Calculated properties

Q: What does DFT (r2SCAN) give for La$_{5}$Sn$_{4}$ (space group Pnma, No. 62)?
A: The shear modulus μ is 23 GPa and the E is 60 GPa.

Task: estimate the DFT (r2SCAN) result for CeMnSn (space group C2/m, No. 12).
Answer: ρ 8.16 g/cm^3, signed distance to the hull of all other phases (positive above) 214 meV per atom, atomisation energy per atom 3.81 eV atom⁻¹ and DOS(E$_{F}$) 0.46 per eV per atom

Q: What does DFT (r2SCAN) give for sodium cerium molybdate(114) (space group I$\bar{4}$, No. 82) (remark: may be polar)?
A: The specific surface energy is 0.6 J/m^2.

Task: estimate the RPBE result for Fe$_{2}$Co$_{2}$Ge(01$\bar{1}$5) (space group R$\bar{3}$m, No. 166).
Answer: RPBE adsorption energy of H -0.51 eV, RPBE adsorption energy of N -0.55 eV and RPBE adsorption energy difference E$_{ads}$(H) − E$_{ads}$(N) 0.041 eV

Q: What does DFT (r2SCAN) give for a neutral missing O atom in silver metaborate (space group Cc, No. 9)?
A: The vacancy-induced change in total magnetic moment is 0.00 Bohr magnetons.

Q: What does DFT (r2SCAN) give for the (121) surface of NdNiO3 (space group Pnma)?
A: The specific surface energy is 1.4 J/m^2.

Task: estimate the DFT (r2SCAN) result for Zr$_{4}$TaGe$_{4}$ (space group P4$_{1}$, No. 76).
Answer: mean atomic volume 19 A^3/atom

Q: What does DFT (r2SCAN) give for ZnGaAlSe$_{4}$(100) (space group I$\bar{4}$, No. 82)?
A: The specific surface energy is 0.5 J/m^2.

Q: What does DFT (r2SCAN) give for Fe5Si2B (space group I4/mcm)?
A: The E$_{f}$ is -0.2 eV atom⁻¹.

Task: estimate the HSE06 (with r2SCAN's spin-orbit coupling added) result for HgCd$_{2}$Se$_{2}$S (space group Imm2, No. 44) (gap: HSE06, wavelength: 589, thickness: 500).
Answer: computed E$_{g}$^SOC 1.03 eV and computed offset of the smallest direct gap above the band gap in the presence of spin-orbit interaction 0.00 eV

Q: What does DFT (r2SCAN) give for dilute-limit Ag incorporation in β-zirconium monosilicide?
A: The E$_{sol}$(Ag_Si) is 0.68 eV, the heat of solution of silver on the silicon sublattice at the solubility limit is 0.68 eV, the change in supercell volume on replacing one silicon atom with silver is 7.9 Å^3 and the binding energy E$_{bind}$ of the Ag–vacancy pair (Ag on the Si sublattice) is -0.35 eV.

Task: estimate the r2SCAN+rVV10 result for SnGeSe$_{2}$ (space group R3m, No. 160).
Answer: bulk elastic modulus 38 GPa

Q: What does DFT (r2SCAN) give for CaSnO3 (space group Cmcm)?
A: The bulk elastic modulus is 149 GPa.
Experimentally, CaSnO3 (Pnma) has a bulk modulus of 162.6 GPa (single crystal, single-crystal X-ray diffraction under pressure).

Task: estimate the r2SCAN+rVV10 result for LiNi$_{2}$Cu$_{3}$ (space group R$\bar{3}$m, No. 166).
Answer: mean atomic volume 11 A^3/atom

Q: What does r2SCAN+U give for Co7GeB16O32 (space group C2)?
A: The mean atomic volume is 8 A^3/atom.

Task: estimate the r2SCAN+rVV10 result for Ag16Sn7TcSe16S8 (space group Pm).
Answer: bulk elastic modulus 44 GPa